DFT results

Within HSEsol, Ag₈S₆Si (Pna2₁, #33) is found to have a formation energy from the elements of -0.30 eV atom⁻¹.
chalcostibite copper antimony disulphide was studied in optB88-vdW, where its formation energy from the elements equals -0.31 eV atom⁻¹. Experiment gives CuSbS2 (Pnma) a formation enthalpy of -126.9 kJ/mol (powder, 298 K, EMF with a Cu+ solid electrolyte).